Computed values

## TaOsSi in No. 189
r2SCAN results
calculated band gap: 0.0 eV

## Ni3Bi2Se2 in No. 12
PBE results
formation energy: -0.2 eV per atom

## TlPaF6 in No. 166
r2SCAN results
electronic permittivity by r2SCAN: 2.49

## As2Te3 (arsenic telluride) in No. 164
r2SCAN+D4 results
density: 6.16 g/cm³
energy above competing phases: 21 meV/atom
expt.: As2Te3 (monoclinic, C2/m): density = 6 g/cm³ (single crystal, 293 K)

## Fr2CdNiF6 in P63/mmc
r2SCAN+U results
remark: the magnetic order is undecided
largest atomic moment: 1.75 μB
magnetisation: 0.00 T
lead of parallel spins over the best other order: 0.0 meV per magnetic atom

## Ni2ZrTe3 in P21/m
r2SCAN+rVV10 results
density: 6.84 g/cm³
energy above competing phases: 13 meV/atom
cohesive energy: 4.47 eV/atom
states at Fermi level: 0.69 per eV per atom

## PbSc2O4 in No. 59
r2SCAN+rVV10 results
density: 5.86 g/cm³
energy above competing phases: 145 meV/atom
cohesive energy: 6.29 eV/atom

## LaPO4 (lanthanum phosphate) in No. 141
G0W0@r2SCAN, before the exciton results
calculated band gap by G0W0, before the exciton: 8.54 eV

## Cu2Se3S in P21
r2SCAN results
volume: 18 Å³ per atom

## BaCaSb in No. 189
r2SCAN+rVV10 results
volume: 36 Å³ per atom

## LaAgZn3 in No. 107
r2SCAN results
magnetic moment: 0.0 μB per atom

## TiBe3 in R-3m
r2SCAN results
volume: 10 Å³ per atom

## BaNiO2 in Cmcm
r2SCAN results
formation energy: -2.1 eV per atom

## Cs2TlBF6 in No. 225
r2SCAN results
formation energy: -2.6 eV per atom

## LiAlTe2 (lithium aluminum telluride) in No. 122
LDA results
formation energy: -0.7 eV per atom

## Pb2MnVO6 in No. 11
PBEsol results
volume: 15 Å³ per atom

## Fe3Co2Ga in P4/mmm
r2SCAN results
density: 8.36 g/cm³
energy above competing phases: 18 meV/atom
cohesive energy: 4.57 eV/atom
states at Fermi level: 0.31 per eV per atom

## LuTaO4 (lutetium tantalate) in No. 88
r2SCANh results
volume: 12 Å³ per atom
expt.: LuTaO4 (P2/c): volume = 11.92 Å³/atom (diffraction)

## Mn2NiCuAs2 in No. 189
r2SCAN results
magnetic moment: 0.0 μB per atom

## Dy2O2ICl in No. 63
PBE results
density: 5.56 g/cm³
energy above competing phases: 17 meV/atom

## BeSiN2 in Cm
r2SCAN results
volume: 8 Å³ per atom
expt.: BeSiN2 (Pna21): volume = 8.36 Å³/atom (diffraction)

## ReIr3 in R-3
r2SCAN results
magnetic moment: 0.0 μB per atom

## Li2Ba2BeAs4 in No. 72
r2SCAN+rVV10 results
calculated least direct gap: 0.49 eV

## cubic BaCl2 in Fm-3m
r2SCAN+rVV10 results
calculated band gap: 6.0 eV

## epsilon-niobium nitride in No. 194
PBE results
density: 8.19 g/cm³
energy above competing phases: -72 meV/atom
cohesive energy: 7.27 eV/atom
states at Fermi level: 0.16 per eV per atom
expt.: NbN (cubic, Fm-3m): density = 8360 kg/m³; NbN (phase not stated): cohesive energy = 347 kcal/mol

## GeNCl in Pca21
r2SCAN+D4 results
density: 3.43 g/cm³
energy above competing phases: -6 meV/atom

## Cs3Ge2Cl9 in No. 156
r2SCAN+rVV10 results
formation energy: -1.7 eV per atom

## Na2FePo2 in No. 72
r2SCAN+rVV10 results
density: 5.85 g/cm³
energy above competing phases: 85 meV/atom
cohesive energy: 2.91 eV/atom

## CsEu2Br4Cl in No. 140
r2SCAN+rVV10 results
volume: 32 Å³ per atom

## RbMnCl4 in No. 148
HSE06 results
calculated band gap: 2.5 eV

## Ba2AcNbO6 in No. 44
r2SCAN results
formation energy: -3.2 eV per atom

## CsCuH2 in No. 15
r2SCAN results
density: 4.23 g/cm³
energy above competing phases: -41 meV/atom
cohesive energy: 2.52 eV/atom